The (210) surface of IrSi [P213] was studied in r2SCAN meta-GGA, where its work function equals 4.98 eV. In experiments on IrSi (Pnma), the work function is 5.08 eV (photoemission in UHV). a (303̄4)-oriented hexagonal Ca₅Si₃ surface [P6₃/mcm, hexagonal] was studied in r2SCAN meta-GGA, where its work function equals 2.73 eV. Within DFT (PBEsol), a (111)-oriented orthorhombic ordered Ta₁.₅Nb₀.₅Si surface [Cmmm, orthorhombic] is found to have a work function of 4.05 eV. Within r2SCAN meta-GGA, a (101̄1)-oriented hexagonal CuAs surface [P6₃/mmc, hexagonal] is found to have a work function of 4.98 eV. Within r2SCAN meta-GGA, a (041)-oriented orthorhombic ScNi₃Cu₂ surface [Cmmm, orthorhombic] (no spin) is found to have a work function of 4.20 eV. Within r2SCAN+rVV10, a (010)-oriented orthorhombic LiSn₂Te₃ surface [Immm, orthorhombic] is found to have a work function of 4.71 eV. Within r2SCAN meta-GGA, a (001)-oriented monoclinic NbMoAs₂S₄ surface [P2₁/m, monoclinic] is found to have a work function of 6.21 eV. a (100)-oriented orthorhombic HfBi₂ surface [Pnnm, orthorhombic] was studied in r2SCAN+rVV10, where its work function equals 4.26 eV. Within r2SCAN meta-GGA, a (010)-oriented monoclinic Sc₂Rh₃Al₉ surface [C2/c, monoclinic] is found to have a work function of 3.61 eV. The (211) surface of PdIn [Pm-3m] was studied in r2SCAN meta-GGA, where its work function equals 4.49 eV. Within r2SCAN meta-GGA, a (010)-oriented orthorhombic Lu₂Ir₃Al₉ surface [Cmcm, orthorhombic] is found to have a work function of 3.64 eV. a (100)-oriented orthorhombic Gd₂IrTe surface [Pnma, orthorhombic] was studied in r2SCAN+rVV10, where its work function equals 4.40 eV. Within r2SCAN meta-GGA, the (131) surface of ZrSn2 [Fddd] is found to have a work function of 4.16 eV. Within r2SCAN meta-GGA, a (101)-oriented tetragonal Zr₄NbGe₃ surface [I4/mcm, tetragonal] is found to have a work function of 3.58 eV. a (100)-oriented monoclinic PtTe₄ surface [P2/m, monoclinic] was studied in r2SCAN+rVV10, where its work function equals 4.73 eV. The (001) surface of CoNi2B [Pnma] was studied in r2SCAN meta-GGA, where its work function equals 4.89 eV. The (10-12) surface of Zr3Ta2C2N2 [P-3m1] was studied in r2SCAN meta-GGA, where its work function equals 2.96 eV. a (001)-oriented tetragonal K₄Nb₁₂O₁₉ surface [I4/mmm, tetragonal] was studied in r2SCAN meta-GGA, where its work function equals 1.86 eV. Within r2SCAN+rVV10, a (101̄0)-oriented hexagonal MgReCN surface [P6₃mc, hexagonal] is found to have a work function of 4.29 eV. a (101)-oriented orthorhombic ZrCo surface [Cmcm, orthorhombic] was studied in r2SCAN meta-GGA, where its work function equals 3.94 eV. Within r2SCAN meta-GGA, a (010)-oriented orthorhombic Pt₃Ga₂GeSi₃ surface [Pcca, orthorhombic] is found to have a work function of 4.74 eV. a (001)-oriented orthorhombic CoPt surface [Cmcm, orthorhombic] was studied in r2SCAN meta-GGA, where its work function equals 4.93 eV. The (01-12) surface of CsTh2TeSe2 [P-3m1] was studied in r2SCAN meta-GGA, where its work function equals 2.27 eV. Within r2SCAN meta-GGA, the (112) surface of tetragonal CrB [I41/amd] is found to have a work function of 5.08 eV. In experiments on CrB (Cmcm), the work function is 3.03 eV (298 K). Within r2SCAN+rVV10, a (100)-oriented monoclinic Ta₅S₈ surface [C2/m, monoclinic] is found to have a work function of 5.95 eV. a (001)-oriented tetragonal CsPdGa₄Ge₂ surface [P4/mmm, tetragonal] was studied in r2SCAN+rVV10, where its work function equals 1.88 eV. a (131)-oriented orthorhombic Fe₂PtB₂ surface [Cmmm, orthorhombic] was studied in r2SCAN meta-GGA, where its work function equals 4.80 eV. Within r2SCAN meta-GGA, a (110)-oriented tetragonal Mn₂FeN₃ surface [I4/mmm, tetragonal] is found to have a work function of 3.79 eV. Within r2SCAN+rVV10, a (101̄2)-oriented trigonal CoTe₃ surface [P3̄1m, trigonal] (no spin) is found to have a work function of 5.06 eV. a (101̄2)-oriented hexagonal SrLaCu₄ surface [P6/mmm, hexagonal] was studied in r2SCAN meta-GGA, where its work function equals 3.02 eV. a (116)-oriented tetragonal Sr₃Al₁₀Si₂ surface [I4/mmm, tetragonal] was studied in r2SCAN meta-GGA, where its work function equals 3.83 eV. a (101)-oriented orthorhombic FeAl surface [Imma, orthorhombic] was studied in r2SCAN meta-GGA, where its work function equals 4.20 eV.